Calculated properties

When a (001)-oriented tetragonal ErZnAsO surface [#129] (terminated by a half-occupied layer of Zn, with As beneath) is calculated with r2SCAN meta-GGA, the work function is 4.73 eV.

Experiment gives VTe2 (P-3m1) a work function of 4.7 eV (film, 1 layer, (001) face, 300 K, synchrotron photoemission). When a (101̄)-oriented monoclinic VTe₂ surface [#12] (Te-terminated, with V beneath) is calculated with r2SCAN+rVV10, the work function is 5.24 eV.

When Sr on La's site next to Zr on La's site in hexagonal La2O3 [P-3m1] is calculated with HSE06 hybrid DFT, the binding energy (positive if they attract) (Sr_La(-1) + Zr_La(+1) → Sr_La–Zr_La(0)) is 0.22 eV and the binding energy (positive if they attract) (Sr_La(-1) + Zr_La(-1) → Sr_La–Zr_La(-2)) is -0.04 eV.

When a (001)-oriented triclinic Ga₇AlO₁₂ surface [#2] (O-terminated, with 2 Ga, O and 2 O beneath, from the bulk band edges) is calculated with r2SCAN meta-GGA, the ionization energy is 7.38 eV.

When a (001)-oriented triclinic Rh₃Ga₅ surface [#2] (terminated by a half-occupied layer of Ga, with RhGa beneath and, on the other side, terminated by a half-occupied layer of Ga, with Rh beneath) is calculated with r2SCAN meta-GGA, the mean surface energy is 1.47 J/m² and the mean tensile surface stress averaged over directions is 1.6 N/m.

We ran r2SCAN meta-GGA on a (110)-oriented cubic Yb₂MgS₄ surface [#227] (terminated by 0.5 S (out of YbS₂), with YbMgS₂ beneath) and found that its work function is 6.54 eV.

When Al_{Sn} in orthorhombic Ca₂Al₂Sn₂O₉ [#60] is calculated with r2SCAN with HSE06 band edges, the unpaired electrons (charge +2) is 1, the unpaired electrons (charge +1) is 0.00, the unpaired electrons (charge 0) is 1 and the unpaired electrons (charge -1) is 0.00.

In the lab, SnO (P4/nmm) shows an ionisation energy of 4.65 eV (film, p-type, measured in air, photoelectron spectroscopy in air). When the (010) surface of SnO [Pca21] (ending in Sn over O, from the bulk band edges) is calculated with r2SCAN+rVV10, the ionization energy is 5.00 eV.